Computed values

SCAN run on Al6O (R-3m, #166), oxygen-site fluorine, 1 out of 4 finished: calculated occupied-unoccupied gap = 0.000 eV
HSE06@PBE run on thortveitite-type In2Si2O7 finished: calculated band gap = 4.50 eV
HSE06@PBE run on rock-salt NaBr (Fm-3m, #225), (0 0 1)-oriented surface, 12.1-Å-thick slab finished: electron affinity χ = 1.99 eV [measured: NaBr (Fm-3m): electron affinity 0.4 eV (experimental parameter quoted from the review by Poole et al.)]
PBEsol run on TiMgO3, oxygen-site chlorine in a sheet, 1 out of 18 finished: cell length a = 5.227 Å, height difference Δz between the highest and lowest atoms = 4.059 Å, avg. dopant–NN distance (3 neighbors) = 2.757 Å, per-atom area change ΔA/A0 = 1.860 %
HSE06@PBE run on c-Si finished: calculated band gap = 1.18 eV [measured: band gap 1.1 eV (bulk)]
r2SCAN run on ordered GeSb2Se1.5Te2.5 (Cm, #8), two-dimensional (2D) nanosheet, 1 monolayer (remark: doubtful) finished: electron affinity χ = 5.12 eV
PBEsol run on TiS (P63/mmc, #194), neutral sulfur interstitial, S-rich environment, 36 atoms per supercell finished: formation energy E_f = 3.68 eV
HSEsol run on clinopyroxene MgGeO3 (C2/c, #15), (0 0 1)-oriented surface, 7.7-Å-thick slab (remark: doubtful: the cells may differ in a second way, such as a distortion that only some of them made, so their differences needn't come from the stated change) finished: calculated band gap = 3.38 eV [measured: bulk MgGeO3 (Pbca): optical gap 5.68 eV (polycrystal, 295 K, diffuse reflectance)]